trigonal Cu2GaAlO4 in P-3m1 by GGA-PBEsol → unit cell dimension a 2.911 Å, c lattice constant 11.37 Å
trigonal In3GaSe3S in P3m1 by PBE+D3(BJ) → unit cell dimension a 3.923 Å, c lattice constant 16.56 Å
4H-SiC by GGA-PBE → unit cell dimension a 3.093 Å, c lattice constant 10.12 Å, density 3.175 g/cc, mean nearest-neighbour (NN) spacing 1.894 Å, minimum pair distance r_min (H atoms omitted) 1.892 Å [experiment: a = 3.079, c = 10.073 Å (4H), density = 3.22 g/cm³ (4H, 298 K, from lattice parameters)]
triclinic WMo3S3Te5 in P1, P at the S position (PS) (site 3 of 3), 1 out of 6 by r²SCAN+rVV10 → unit cell dimension a 3.421 Å, b 5.887 Å, c lattice constant 13.72 Å, avg. dopant–NN distance (3 neighbors) 2.384 Å, ΔV_atom/V_atom -0.975 %
monoclinic Ga2AlN3 in Cm, Mg at the Al position (MgAl) (site 2 of 2), with 25% magnesium by GGA-PBEsol → unit cell dimension a 11.66 Å, b 3.176 Å, c lattice constant 7.553 Å, avg. dopant–NN distance (4 neighbors) 2.041 Å, ΔV_atom/V_atom 1.777 %
trigonal Ga2SeS in P3m1 by PBE+D3(BJ) → unit cell dimension a 3.698 Å, c lattice constant 15.63 Å
GaAl7N8 in Pmm2 by GGA-PBEsol → unit cell dimension a 3.107 Å, b 6.213 Å, c lattice constant 8.779 Å
monoclinic In4SeS3 in Pm, Br at the Se position (BrSe), 1 out of 4 by r²SCAN → unit cell dimension a 4.610 Å, b 4.009 Å, c lattice constant 10.95 Å, avg. dopant–NN distance (3 neighbors) 2.911 Å, ΔV_atom/V_atom -1.330 %
hexagonal NbReSi in P-62m, Ge at the Si position (GeSi) (6-fold site), with 11.1% germanium by r²SCAN → unit cell dimension a 6.750 Å, c lattice constant 3.435 Å, avg. dopant–NN distance (6 neighbors) 2.572 Å, ΔV_atom/V_atom 1.352 %
α-WO3 in P4/nmm, N at the O position (NO) (next to 1 W), 1 out of 24 by GGA-PBE → unit cell dimension a 5.378 Å, c lattice constant 3.979 Å, average distance from the dopant atom to the nearest neighboring atom 1.799 Å, ΔV_atom/V_atom 0.308 %
orthorhombic Co2Pd in Immm by GGA-PBEsol → unit cell dimension a 2.590 Å, b 3.495 Å, c lattice constant 7.918 Å, density 10.39 g/cc, mean nearest-neighbour (NN) spacing 2.487 Å, min. internuclear distance 2.455 Å
GaSb-I by GGA-PBEsol → unit cell dimension a 6.113 Å, mean nearest-neighbour (NN) spacing 2.647 Å, average distance between Sb and its 4 nearest neighbours 2.647 Å [experiment: a = 6.095 Å (diamond-like)]
monoclinic WMoTeSe3 in Cm by rVV10 → unit cell dimension a 27.67 Å, b 3.414 Å, c lattice constant 5.902 Å
marcasite-type FeSe2 in Pnnm by LDA → unit cell dimension a 4.696 Å, b 5.657 Å, c lattice constant 3.524 Å, density 7.584 g/cc, mean nearest-neighbour (NN) spacing 2.313 Å, min. internuclear distance 2.313 Å [experiment: a = 4.783, b = 5.777, c = 3.579 Å (50 K, diffraction, on the paper's own axes), density = 7.134 g/cm³ (ferroselite, 298 K, X-ray cell volume)]
trigonal Li3Ag3Cl5Br in P3m1 by GGA-PBEsol → unit cell dimension a 3.714 Å, c lattice constant 18.87 Å
Cd2Be3S4Te in Cm, As substituting for S (site 1 of 4), 1 in 12 by GGA-PBE → unit cell dimension a 6.507 Å, b 3.756 Å, c lattice constant 16.75 Å, avg. dopant–NN distance (4 neighbors) 2.244 Å, ΔV_atom/V_atom 0.099 %